Calculated properties

* PdPt3Te5Se3 in #146: GGA-PBEsol (remark: doubtful: differences from other cells or methods may come from unequal k-meshes, smearings or other settings) arithmetic mean of the Voigt and Reuss shear moduli 32.11 GPa, VRH-averaged elastic modulus E 87.69 GPa
* In4Ga4Se7Te in Pm: rVV10 arithmetic mean of the Voigt and Reuss shear moduli 13.72 GPa, VRH-averaged elastic modulus E 35.40 GPa, ν (Hill average) 0.290
* Al3BAs4 in #8: GFN1-xTB (tight binding) arithmetic mean of the Voigt and Reuss shear moduli 25.33 GPa, VRH-averaged elastic modulus E 68.76 GPa, ν (Hill average) 0.357, empirically predicted hardness HV 3.825 GPa, longitudinal wave velocity of the polycrystalline aggregate 5.210 km/s, S-wave velocity of the polycrystalline material 2.455 km/s
* ordered Pt2AgSe2.5S0.5 in #8: r²SCAN arithmetic mean of the Voigt and Reuss shear moduli 21.82 GPa, VRH-averaged elastic modulus E 58.58 GPa, formation energy referenced to the P-3m1 phases of Pt2AgSe3 and Pt2AgS3 2.823 meV per atom, ν (Hill average) 0.343, longitudinal wave velocity of the polycrystalline aggregate 3.083 km/s, S-wave velocity of the polycrystalline material 1.508 km/s
* Li2HgBr4 in I-4: PBEsol0 arithmetic mean of the Voigt and Reuss shear moduli 5.37 GPa, VRH-averaged elastic modulus E 14.12 GPa, single-crystal elastic constant C11 16.56 GPa, single-crystal elastic constant C12 12.00 GPa, single-crystal elastic constant C13 10.18 GPa, single-crystal elastic constant C33 16.30 GPa
* Au4In3Sb in #8: PET-OMat-S (machine-learned potential) arithmetic mean of the Voigt and Reuss shear moduli 16.82 GPa, VRH-averaged elastic modulus E 46.55 GPa, maximum zone-centre vibrational frequency of the computational cell 135.4 cm-1, ν (Hill average) 0.384, longitudinal wave velocity of the polycrystalline aggregate 2.781 km/s, S-wave velocity of the polycrystalline material 1.208 km/s
* CoCu in #166: EAM (force field) arithmetic mean of the Voigt and Reuss shear moduli 56.54 GPa, VRH-averaged elastic modulus E 150.3 GPa, single-crystal elastic constant C11 252.8 GPa, single-crystal elastic constant C12 110.8 GPa, single-crystal elastic constant C13 85.69 GPa, single-crystal elastic constant C33 254.0 GPa
* chalcopyrite silver gallium diselenide: GGA-PBEsol arithmetic mean of the Voigt and Reuss shear moduli 18.18 GPa, VRH-averaged elastic modulus E 49.68 GPa, single-crystal elastic constant C11 80.15 GPa, single-crystal elastic constant C12 55.30 GPa, single-crystal elastic constant C13 53.74 GPa, single-crystal elastic constant C33 72.69 GPa [observed: C11 = 80.1 GPa (inelastic neutron scattering), C12 = 51.6 GPa (inelastic neutron scattering), C13 = 52.6 GPa (inelastic neutron scattering), C33 = 70.7 GPa (inelastic neutron scattering)]